Calculated properties

According to r2SCAN meta-GGA, Zr8Ta3SbO26 (space group No. 1) has a mass density of 6.67 g cm⁻³, a decomposition energy (negative if stable) of 21 meV per atom and a cohesive energy E_c of 7.17 eV atom⁻¹. According to r2SCAN meta-GGA, SrTi2O5 (space group Cmcm) has a mass density of 4.48 g cm⁻³, a decomposition energy (negative if stable) of 65 meV per atom and a cohesive energy E_c of 6.51 eV atom⁻¹. At the r2SCAN meta-GGA level, Mg2ZrSnO6 (space group R3) shows a net spin moment of 0.0 μ_B/atom. At the PBE0 level, Ba7SrCaSi12O15(CN2)6N8 (space group No. 1) shows a calculated E_g (direct) of 5.68 eV, a bandgap calculated with spin–orbit coupling (SOC) of 5.59 eV, a mass density of 3.55 g cm⁻³ and a decomposition energy (negative if stable) of 27 meV per atom. According to HSE06 hybrid DFT, Cs2MgGeTe4 (space group No. 5) has a calculated E_g (direct) of 2.12 eV and a bandgap calculated with spin–orbit coupling (SOC) of 1.94 eV. According to r2SCAN+rVV10, O3-NaCoO2 (space group R-3m) has a net spin moment of 0.0 μ_B/atom. At the r2SCAN+rVV10 level, SrO2 (space group No. 152) shows a cell volume per atom of 15 Å³/atom. Measurements on SrO2 (I4/mmm) find a volume of 13.76 Å³/atom (diffraction). According to r2SCANh, Ti3O3F6·H2O (space group No. 35) has a net spin moment of 0.0 μ_B/atom. At the r2SCAN meta-GGA level, Ta8WRe3Au12 (space group No. 123) shows a K_0 of 211 GPa. At the Boltzmann equation in r2SCAN+rVV10 level, CdGa2GeAs4 (space group No. 31) shows a proportion of κ_L due to wave-like phonon tunnelling at 300 K (Boltzmann equation, r2SCAN) of 1.10 %, a lattice thermal conductivity anisotropy ratio κ_max/κ_min at 300 K (BTE, r2SCAN) of 1.06, a worst-direction phonon thermal conductivity k_ph at 300 K (Boltzmann transport, r2SCAN) of 10.47 W/(m K), a mean fractional phonon linewidth at T = 300 K from r²SCAN Boltzmann transport calculations of 0.83 % and an isotropically averaged lattice contribution to the thermal conductivity at 300 K (vdW-corrected r2SCAN) of 10.8 W/(m K). At the r2SCAN+rVV10 level, the (10-14) surface plane of InSnSiAs (space group No. 160) (remark: may be polar) shows a surface energy per unit area of 1.0 J/m^2. According to r2SCAN meta-GGA, BeP2 (space group No. 33) has an electronic part of the relative permittivity at the r²SCAN level of 8.42. According to r2SCAN meta-GGA, Lu3YC3 (space group R3c) has a mass density of 9.57 g cm⁻³, a decomposition energy (negative if stable) of 18 meV per atom and a cohesive energy E_c of 6.18 eV atom⁻¹. At the HSE06 hybrid DFT level, InGa5N6 (space group No. 115) (temperature: 300) shows a lattice thermal cond. κ_latt ∥ c (T = 300 K, HSE06, Boltzmann eq.) of 60.86 W/(m K). At the DFT (PBEsol) level, Zr4CN3 (space group No. 139) shows a shear modulus of 171 GPa and an E-modulus of 421 GPa. According to r2SCAN meta-GGA, Li2O2 (space group No. 12) has a mass density of 2.17 g cm⁻³ and a cohesive energy E_c of 3.71 eV atom⁻¹. Measurements on Li2O2 (hexagonal, P63/mmc) find a density of 2.31 g/cm³ (298 K).